Comparing methods with experiment: lattice constant a

Cs3CdH5 (I4/mcm): measured: 8.424 Å | calculated: HSE06 hybrid DFT 8.445 Å; r2SCAN meta-GGA 8.377 Å
BaCdSb2 (I4/mmm): measured: 4.558 Å (SrZnBi2 type, single crystal, X-ray diffraction) | calculated: DFT (PBE) 4.604 Å; DFT (PBEsol) 4.526 Å
corundum V2O3: measured: 4.952 Å (corundum, 298 K); 4.952 Å (corundum, single crystal, metallic phase) | calculated: DFT-LDA 4.707 Å; DFT (PBEsol) 4.776 Å
L12 UIn3: measured: 4.601 Å (diffraction) | calculated: DFT (PBEsol) 4.558 Å
Hf2Si (I4/mcm): measured: 6.48 Å (tetragonal) | calculated: DFT (PBEsol) 6.507 Å; r2SCAN meta-GGA 6.558 Å; DFT-LDA 6.453 Å
KLaO2 (R-3m): measured: 3.7 Å (diffraction) | calculated: DFT (PBEsol) 3.69 Å; DFT-LDA 3.663 Å; DFT (PBE) 3.731 Å
cubic BiF3: measured: 5.853 Å (cubic); 5.865 Å (D0_3 (BiF3 type)); 5.86 Å (cubic); 5.785 Å (295 K, diffraction) | calculated: DFT (PBE) 5.783 Å; r2SCAN meta-GGA 5.709 Å
Sc2O2S (P63/mmc): measured: 3.52 Å (diffraction); 3.52 Å; 3.527 Å (hexagonal) | calculated: r2SCAN meta-GGA 3.537 Å; DFT (PBEsol) 3.509 Å